Simulation summary

Formula, Symmetry, System, Method, Remark, Result, experimental value
SiO2, I-4, -, PBE+D3(BJ), -, volume 15 Å³/atom, SiO2 (P3121): volume 12.62 Å³/atom (diffraction)
AuAg7InSn, Pm, +0.8% uniaxial strain parallel to [001], r²SCAN, -, longest distance from In to its first shell of neighbours 3.135 Å; mean transverse strain -0.296 %, -
CsCl-type RhAl, -, P = 2.5 GPa, GGA-PBE, -, calculated band gap 0.0 eV, -
Si2CGe, Cm, "+2% equibiaxial strain in (001), other strain components zero", GGA-PBEsol, doubtful, energy relative to the unstrained cell 9.592 meV/atom, -